Simulation summary

Compound, Symmetry, Case, measured, Functional, Result
titanium diboride (TiB2), P6/mmm, on the lattice of MgB2, -, revPBE, density of states within about 0.2 eV of the Fermi level 0.138 states/eV per atom
wolfram (W), -, -, "plasma energy = 6.4 eV; W (Im-3m): product of resistivity and mean free path = 10.1 10⁻¹⁶ Ω m² (film, by Fuchs' model, Fuchs-Sondheimer fit of resistivity against thickness)", DFT-LDA, "density of states within about 0.4 eV of the Fermi level 0.483 states/eV per atom; Drude plasma energy (mean over directions) 8.140 eV; resistivity times mean free path, ρλ (mean over directions) 7.402 10⁻¹⁶ Ω m²"